Calculated properties

Crystal & Symmetry & System & Functional & Remark & Result & experimental value \\
\hline
CuCs$_{3}$S$_{2}$ & R$\bar{3}$c & - & the study of doping limits (r2SCAN+rVV10, against HSE06's band edges) & - & p-type doping limit above the VBM 0.18 eV & - \\
MgTaIr2 & I4/mmm & - & r2SCAN meta-GGA & - & elastic shear modulus 123 GPa; E 315 GPa & - \\
Rh$_{2}$CrTe$_{4}$ & C2/m & - & r2SCAN meta-GGA & - & formation energy from the elements -0.43 eV atom⁻¹ & - \\
Rb3(O2)2F & Immm & - & HSE06 hybrid DFT & - & calculated lowest direct bandgap 2.31 eV & - \\
AlGa$_{2}$N$_{3}$ & Imm2 & - & DD-r2SCANH with spin-orbit coupling & - & calculated E$_{g}$ 4.42 eV & AlGa2N3 (alloy, P63mc): band gap 4.09 eV (film, photoluminescence peak) \\
Ga$_{4}$SrO$_{7}$ & C2/c & - & r2SCAN (on a learned potential's structures, which DFT didn't relax again where its forces were small, with any size correction from that potential's own relaxations) & here with no correction for the supercell's size & 3D migration barrier of interstitial H 1.103 eV & - \\
Li2RhGa & F-43m & - & GGA-PBEsol & - & elastic shear modulus 39 GPa; E 103 GPa & - \\
V2Cr2C3 & Cmcm & no spin & r2SCAN meta-GGA & - & formation energy from the elements -0.24 eV atom⁻¹ & - \\
In$_{2}$AgPSe$_{2}$(001) & I$\bar{4}$m2 & - & r2SCAN+rVV10 & - & VBM depth below vacuum 5.32 eV & - \\
RhMg$_{2}$ & I4/mmm & neutral V$_{Mg}$ center, at the Mg-rich extreme & r2SCAN meta-GGA & - & ΔE$_{f}$ 2.39 eV & - \\
InHgPSe & R3m & - & HSE06 hybrid DFT & - & calculated lowest direct bandgap 0.64 eV; calculated energy gap including spin-orbit interaction 0.54 eV & - \\
TaMnO$_{4}$ & P$\bar{1}$ & - & HSE06 hybrid DFT & - & calculated lowest direct bandgap 3.03 eV; calculated energy gap including spin-orbit interaction 2.99 eV & - \\
SnHfO$_{4}$ & Cmmm & - & G₀W₀@r2SCAN (with r2SCAN's spin-orbit coupling added) & - & calculated direct bandgap E$_{g}$,dir (G0W0 with SOC) 4.66 eV; calculated energy difference between the lowest direct and fundamental quasiparticle gaps (G₀W₀ including spin–orbit coupling) 0.00 eV & - \\
MoCa$_{3}$O$_{6}$(11$\bar{2}$0) & R$\bar{3}$ & - & r2SCAN+rVV10 & from the mean of two faces 0.7 eV apart; about 0.6 eV less on a face of like energy & depth of the conduction band minimum below the vacuum level in semilocal DFT 2.50 eV; ionization potential (semilocal DFT) 5.48 eV & - \\
Ba8In8O19 & Cm & (11-1) surface & r2SCAN meta-GGA & - & surface energy per unit area 0.98 J/m^2 & - \\
Bi$_{4}$Zn$_{3}$Sb$_{2}$ & P$\bar{1}$ & - & GGA-PBEsol & - & magnetization M 0.00 μB per atom & - \\
TaNb2W8 & C2/m & - & RPBE & - & RPBE adsorption energy of O -1.85 eV & - \\
InRbSb & P$\bar{3}$m1 & - & r2SCAN+rVV10 & - & magnetization M 0.00 μB per atom & - \\
La$_{4}$SI$_{5}$ & C2/m & - & r2SCAN+rVV10 & - & magnetization M 0.00 μB per atom & - \\
Sr2CuInO3S & P4/nmm & - & r2SCAN meta-GGA & - & theoretical density 5.55 g/cm^3; energy relative to competing phases 68 meV/atom; atomisation energy per atom 4.72 eV atom⁻¹ & - \\
In$_{6}$Ba$_{4}$O$_{13}$(001) & Iba2 & - & r2SCAN meta-GGA & perhaps lowered by a distortion & surface energy per unit area 1.06 J/m^2 & - \\
BaPbF6 & R-3m & - & r2SCAN meta-GGA & - & calculated E$_{g}$ 3.86 eV & - \\
BaNd2Sc2O7 & P42/mnm & - & r2SCAN+rVV10 & - & bulk modulus 151 GPa & - \\
Nb$_{4}$Ba$_{3}$O$_{12}$ & Im$\bar{3}$m & - & r2SCAN+rVV10 & - & magnetization M 0.00 μB per atom & - \\